Co<sub>2</sub>ZnGe (P-6m2) by DFT (r2SCAN) -> largest local moment 1.19 Bohr magnetons, volume magnetization μ<sub>0M</sub> 0.00 T, abs((N_↑ − N_↓)/(N_↑ + N_↓)) at E<sub>F</sub> 0.00 %, E(lowest non-FM order) − E(FM) -18 meV per magnetic atom
La<sub>2</sub>CoSb<sub>3</sub> (P-1) by r²SCAN+rVV10 (remark: the magnetic order is undecided) -> largest local moment 2.03 Bohr magnetons, volume magnetization μ<sub>0M</sub> 0.13 T, abs((N_↑ − N_↓)/(N_↑ + N_↓)) at E<sub>F</sub> 27 %
Ca<sub>3</sub>Co<sub>13</sub>C<sub>2</sub> (P6/mmm) by DFT (r2SCAN) (remark: the magnetic order is undecided) -> largest local moment 2.06 Bohr magnetons, volume magnetization μ<sub>0M</sub> 0.96 T, abs((N_↑ − N_↓)/(N_↑ + N_↓)) at E<sub>F</sub> 64 %, E(lowest non-FM order) − E(FM) 1 meV per magnetic atom
Ti<sub>3</sub>Fe<sub>3</sub>BeSi<sub>2</sub> (P-62m) by DFT (r2SCAN) -> largest local moment 2.01 Bohr magnetons, volume magnetization μ<sub>0M</sub> 0.00 T, abs((N_↑ − N_↓)/(N_↑ + N_↓)) at E<sub>F</sub> 0.00 %, E(lowest non-FM order) − E(FM) -58 meV per magnetic atom
CoSb2O4 (P42/mbc) by hybrid DFT (HSE06) -> largest local moment 2.62 Bohr magnetons, volume magnetization μ<sub>0M</sub> 0.32 T, E(lowest non-FM order) − E(FM) 1 meV per magnetic atom [measured: ordered moment 3.73 μB (for Co)]
Mn<sub>2</sub>Zn<sub>3</sub>Sb<sub>4</sub> (P-4m2) by r²SCAN+rVV10 -> largest local moment 3.68 Bohr magnetons, volume magnetization μ<sub>0M</sub> 0.00 T, abs((N_↑ − N_↓)/(N_↑ + N_↓)) at E<sub>F</sub> 0.00 %, E(lowest non-FM order) − E(FM) -8 meV per magnetic atom
YThFe<sub>2</sub>Rh<sub>2</sub>GeSi<sub>3</sub> (P4mm) by DFT (r2SCAN) -> largest local moment 2.77 Bohr magnetons, volume magnetization μ<sub>0M</sub> 0.38 T, abs((N_↑ − N_↓)/(N_↑ + N_↓)) at E<sub>F</sub> 8 %, E(lowest non-FM order) − E(FM) 5 meV per magnetic atom
LaYIn<sub>4</sub> (Pmma) by DFT (r2SCAN) (remark: the magnetic order is undecided) -> largest local moment 0.09 Bohr magnetons, volume magnetization μ<sub>0M</sub> 0.03 T, abs((N_↑ − N_↓)/(N_↑ + N_↓)) at E<sub>F</sub> 6 %, E(lowest non-FM order) − E(FM) 2 meV per magnetic atom
Zn<sub>2</sub>V<sub>3</sub>O<sub>8</sub> (P4<sub>3</sub>2<sub>1</sub>2) by hybrid DFT (HSE06) (remark: the magnetic order is undecided) -> largest local moment 0.81 Bohr magnetons, volume magnetization μ<sub>0M</sub> 0.24 T, E(lowest non-FM order) − E(FM) 2 meV per magnetic atom
CuNi<sub>3</sub>O<sub>4</sub> (Cmmm) by r²SCAN+U (remark: the magnetic order is undecided) -> largest local moment 1.66 Bohr magnetons, volume magnetization μ<sub>0M</sub> 0.00 T
LaYMn<sub>2</sub>As<sub>2</sub>Te<sub>2</sub> (Pmm2) by r²SCAN+rVV10 -> largest local moment 4.00 Bohr magnetons, volume magnetization μ<sub>0M</sub> 0.00 T, E(lowest non-FM order) − E(FM) -384 meV per magnetic atom
LiMoO3 (Cc) by r²SCAN+U (remark: the magnetic order is undecided) -> largest local moment 0.49 Bohr magnetons, volume magnetization μ<sub>0M</sub> 0.00 T, E(lowest non-FM order) − E(FM) 0.0 meV per magnetic atom